Calculated properties

crystal; symmetry; system; functional; remark; result; experiment
wurtzite indium nitride; -; (11-20)-oriented surface, 7.2 Å thick film; DFT (PBE); -; surface formation energy 1.24 J/m^2; -
Nb₃Se₂S₄; No. 1; 2D sheet, 1-layer-thick film; PBE+D3(BJ); -; "⟨dNN⟩ 2.497 angstrom; thickness between the outermost atoms 3.501 angstrom; cell length a 5.793 angstrom"; -
lanthanum yttrium lutetium oxide (La₂YLuO₆); No. 8; (010)-oriented surface, 5.7 Å thick film; MACE-MPA-0 (machine-learned potential); -; surface formation energy 1.04 J/m^2; -
MnFe2Co; Cmmm; -; PET-OMat-S (machine-learned potential); without LO-TO splitting; maximum zone-center phonon frequency (no LO-TO splitting) 295 cm-1; -
A15 trivanadium silicide; -; neutral vanadium-on-Si antisite defect, simulation box of 32 atoms; DFT (PBEsol); -; DOS within ~0.4 eV of EF 1.161 states/eV per atom; -
SnPtS2Se2; C2/m; sheet, 1 layer; r2SCAN+rVV10+SOC; -; hole eff. mass (directional harmonic avg.) 0.397 mₑ; -
Ga4P3N; P-43m; -; PET-OMat-S (machine-learned potential); -; average volume per atom 18.3 Å³ per atom; -
GaInSSe; No. 160; -; rev-vdW-DF2; -; hole eff. mass (directional harmonic avg.) 0.200 mₑ; -
PbSb2Te4; -; Ag substituting for Pb in a sheet, 1 in 4; MS2; -; electron work function 4.96 eV; -
B4 magnesium oxide; -; (10-10)-oriented surface, 17.2 Å thick film; DFT (PBEsol); -; ionisation energy 5.46 eV; MgO (Fm-3m): ionisation energy = 6.7 eV (MIES)
ZrHf₂C₂N; No. 10; -; DFT (r2SCAN); doubtful: it includes the strain energy of another functional's geometry; formation energy per atom -1.49 eV atom⁻¹; -
CuPt-ordered Ga₂AsSb; No. 160; (11-20)-oriented surface, 8.5 Å thick film; DFT (PBE); -; CBM depth below vacuum 3.95 eV; -
BiSb₃Te₆; -; 2D sheet; PBE+D3; -; ionisation energy 4.87 eV; -
yttrium scandium indium nitride (YSc₃InN₅); No. 8; -; DFT-LDA; -; "cell length a 10.58 angstrom; lattice parameter b 3.225 angstrom; lattice constant c 7.890 angstrom"; -
carbon (C); -; substitutional B impurity in a sheet, +3.2% in-plane biaxial strain, 1 in 32 substituted; SevenNet-l3i5 (machine-learned potential); -; substitution energy 0.00 eV; -
Ru2Rh4CoPtAl8; I4mm; -; PET-OMat-S (machine-learned potential); -; average volume per atom 13.4 Å³ per atom; -
Si₃C₂Ge; No. 25; neutral C-site vacancy (site 2 of 3), supercell size: 24 atoms, reference: pure elements; MACE-MPA-0 (machine-learned potential); -; E_f 1.57 eV; -
Ti₃SiO₈; No. 21; -; DFT (PBEsol); -; theoretical Eg 2.05 eV; -
Au3Ag2; -; (001) film, about 7 Å thick ({110} on the underlying cubic axes); DFT (PBEsol); -; DOS within ~0.2 eV of EF 0.273 states/eV per atom; -
gallium(II) sulfide (GaS); No. 160; -; PBE+D3(BJ); -; "cell length a 3.588 angstrom; lattice constant c 23.02 angstrom; D_calc 3.951 g/cc; ⟨dNN⟩ 2.340 angstrom; mean interlayer distance 7.673 angstrom"; "a = 3.601, c = 23.38 Å (3-layer polytype, powder, X-ray diffraction); GaS (P63/mmc): density = 3.86 g/cm³ (298 K)"
calcium plumbate (Ca₂PbO₄); No. 55; -; MACE-MPA-0 (machine-learned potential); -; formation energy per atom -2.30 eV atom⁻¹; -
lanthanum lutetium oxide (LaLuO₃); No. 62; Cl replacing O (4-fold site), 8.33% Cl-doped; DFT (PBEsol); -; "theoretical largest spacing between adjacent energy levels near the Fermi level 3.703 eV; theoretical energy gap between occupied and unoccupied states 0.000 eV"; undoped LaLuO3 (perovskite, Pnma): optical gap = 5.6 eV
tungsten vanadium oxide (WVO₄); No. 65; (100)-oriented surface, 13.3 Å thick film; DFT (PBE); -; electron work function 4.70 eV; -
cobalt nickel silicide (CoNi₄Si₁₀); No. 71; -; MACE-MPA-0 (machine-learned potential); -; formation energy per atom -0.39 eV atom⁻¹; -
MoSeTe; No. 12; 2D sheet, 2-layer slab; optB86b-vdW; -; ionisation energy 5.14 eV; -
hafnium tin oxide (HfSnO₄); No. 14; (010)-oriented surface, 9.6 Å thick film; DFT (r2SCAN); -; surface formation energy 1.53 J/m^2; -
gallium aluminum arsenide (GaAlAs₂); No. 31; (100)-oriented surface, 10.1 Å thick film; DFT (r2SCAN); -; "⟨dNN⟩ 2.437 angstrom; distance between the top and bottom atomic planes of the slab 8.470 angstrom; minimum atomic pair distance r_min 2.416 angstrom"; -
SnPb₂GeS₄; No. 6; -; r2SCAN+rVV10; doubtful: it includes the strain energy of another functional's geometry; formation energy per atom -0.59 eV atom⁻¹; -
SnSi₃C₄; No. 215; -; DFT (PBEsol); -; "D_calc 4.505 g/cc; ⟨dNN⟩ 1.939 angstrom; cell length a 4.523 angstrom; average distance between Si and its 4 nearest neighbours 1.915 angstrom; average distance between Sn and its 4 nearest neighbours 2.104 angstrom"; -
boron phosphide (BP); -; 2D sheet; DFT (PBEsol); -; ionisation energy 5.16 eV; -
YLaC₂I₂; No. 8; 2D sheet, 2-layer slab; optB88-vdW; -; energy of cleavage 0.26 J/m^2; -
iron monoaluminide (FeAl); No. 221; (110)-oriented surface, 8.3 Å thick film; DFT-LDA; -; magnetic moment per atom 0.60 μB per atom; -